Calculated properties

Cl₉Cs₃Fe₂ (P3̄m1, #164)
functional: r2SCAN+U+rVV10
largest atomic magnetic moment: 3.98 μ_B
Js: 0.00 T
ferromagnetic stabilization energy relative to the lowest competing magnetic order: -64 meV per magnetic atom
experimental value: Cl9Cs3Fe2 (P63/mmc): ordered moment 4.23 μB (for Fe, at 1.6 K, by neutron diffraction, on a powder)

HfSe (P6̄m2, #187)
functional: r2SCAN+rVV10
bulk modulus B: 140 GPa

Tl2HgSnSe4 (I-42m), carriers: electrons
functional: HSE06
HSE06 conduction-band effective mass in the light-mass direction: 0.46 m0
HSE06 electron effective mass along the heaviest direction: 0.56 m0
assured m*_DOS,e (HSE06): 0.51 m0
electron complexity factor (HSE06): 1
assured HSE06 conduction-band complexity factor: 1
min[E_CB2(k) − E_CB1(k)] for k near the CBM (HSE06): 1.31 eV

δ′-strontium metasilicate
functional: r2SCAN+rVV10
volume: 13.5 Å³/atom
experimental value: SrSiO3 (C2/c): volume 14.92 Å³/atom (293 K, diffraction)

GeMgO₆Te (P4₂nm, #102)
functional: HSEsol
volume: 10.0 Å³/atom

Heusler InNi₂Zr(331), non-spin-polarized
functional: r²SCAN
surface formation energy: 1.82 J/m2

Gd2BiO2 (I4/mmm), (101) surface
functional: r2SCAN+rVV10
workfunction: 3.50 eV

chalcopyrite BeGeP₂
functional: a search for surface states (r2SCAN)
remark: may differ on a face or cut of like energy
computed extent of unoccupied surface states into the band gap: 0.44 eV
computed extent of occupied surface states into the band gap: 0.00 eV
computed total extent of surface states into the band gap: 0.44 eV

Y3Ni6Pb5 (Immm), neutral Ni vacancy
functional: r²SCAN
vacancy-induced Δμ_tot: 0.65 μ_B

ordered CaGe₀.₉₃₇₅Si₀.₀₆₂₅O₃(011̄) (P1̄, #2)
functional: r²SCAN
surface formation energy: 1.38 J/m2

Fe₂GaIr(111) (F4̄3m, #216)
functional: r2SCAN+rVV10
surface formation energy: 2.27 J/m2

Pb8Ti7VO24 (Pm-3m)
functional: harmonic phonons (r2SCAN, with PBEsol+U's Born charges)
r2SCAN-calculated lowest optical vibrational frequency at Γ (minus sign for imaginary modes): -221 cm⁻¹
r2SCAN frequency of the highest-lying Γ phonon before the LO-TO correction: 805 cm⁻¹
minimum r2SCAN phonon frequency at cell-doubling zone-boundary points (negative if imaginary): -209 cm⁻¹
softest unstable phonon frequency calculated with the r2SCAN functional (negative, or 0 if there is none): -221 cm⁻¹
highest r2SCAN phonon frequency: 805 cm⁻¹

AsBiCoO₅ (P1̄, #2)
functional: r2SCAN+U
shear modulus μ: 32 GPa
Young modulus: 83 GPa

B₂Fe₅Si (I4/mcm, #140), Alᵢ center
functional: r²SCAN
remark: with one B atom pushed out of its site, with the framework broken
binding energy Eb of one inserted Al atom: -2.95 eV

MoCd8Zn7Si16P32 (I-4)
functional: r²SCAN
ΔHf: -0.30 eV/atom

GaNZr₂ (P6₃/mmc, #194), dilute Br impurity
functional: r²SCAN
solution energy of Br on the N site: 2.66 eV
heat of solution of bromine on the nitrogen sublattice at the solubility limit: 4.62 eV
misfit volume of substitutional bromine on the nitrogen sublattice: 16.7 Å^3

BaNi₂P₂ (I4/mmm, #139)
functional: r²SCAN
mass per unit volume: 5.72 g/cm^3
energy relative to the most stable decomposition products: -5 meV atom⁻¹
E_coh: 4.51 eV/atom
DOS at EF: 0.66 per eV per atom

Al₂CuMn(102) (P4/mmm, #123)
functional: r²SCAN
surface formation energy: 1.36 J/m2

Ca2Ni3Rh (R-3m)
functional: r2SCAN+rVV10
remark: 37% if the elements aren't told apart
surface area fraction of the dominant form on the equilibrium crystal shape: 29 %

AgCuHgSnTe₄ (I4̄, #82), Liᵢ center
functional: a hydrogen-like model (on r2SCAN's band mass)
remark: a hydrogen-like estimate
position of the defect's donor level below E_CBM: 0.01 eV
deepest defect transition level, from the nearer of the VBM and CBM: 0.01 eV

HfTi7N8 (Fm-3m)
functional: r²SCAN
ΔHf: -1.92 eV/atom

LaAuSb2 (P4/nmm), (111) surface
functional: r2SCAN+rVV10
workfunction: 4.08 eV

Ag2HgSiSe2S2 (C2), (100) surface
functional: r²SCAN
remark: on (100), next to Ag and S
DFT-r2SCAN reaction barrier for H₂ dissociation starting from the free molecule and clean surface: 1.469 eV
r2SCAN dissociative adsorption energy of H₂ (adjacent fragments): 1.34 eV
r2SCAN saddle-point energy for H₂ dissociation: 1.47 eV

InMg₈ (I4/mmm, #139)
functional: r²SCAN
shear modulus μ: 24 GPa
Young modulus: 60 GPa

RbTe₂Y(101̄0) (P6₃/mmc, #194)
functional: r2SCAN+rVV10
surface formation energy: 0.48 J/m2

Cu₂S₂Se₂SnZn (C2, #5)
functional: HSE06
computed minimum direct energy gap: 0.88 eV
computed SOC-corrected band gap: 0.85 eV

yttrium monoaluminate (YAlO₃) (P6₃cm, #185), non-spin-polarized
functional: r2SCAN+rVV10
computed bandgap energy: 4.67 eV

Ag₂SiTe₄Zn (I4̄2m, #121)
functional: HSE06+D3
magnetization M: 0.00 μ_B/atom

ordered Mg₀.₂₅Zn₀.₇₅Se (I4̄2m, #121)
functional: G0W0@r2SCAN (with r2SCAN's spin-orbit coupling added)
computed lowest direct energy gap at the G0W0 level including spin–orbit interaction: 3.02 eV
computed direct QP gap minus fundamental QP gap (G_0W_0, SOC included): 0.00 eV

antimony(III) phosphate (SbPO₄) (P2₁/m, #11)
functional: DD-r2SCANH with spin-orbit coupling
DD-r2SCANH minimum direct gap minus fundamental gap: 0.39 eV

PbSn(BO3)2 (R-3)
functional: r²SCAN
electronic part of the relative permittivity (εel): 3.70
lowest Γ-point optical vibrational wavenumber: 83 cm⁻¹
top of the phonon spectrum at Γ with the LO–TO correction applied: 1367 cm⁻¹

Hf₅Sn₂(010) (Cmcm, #63)
functional: RPBE
adsorption energy of atomic hydrogen at the GGA-RPBE level: 0.08 eV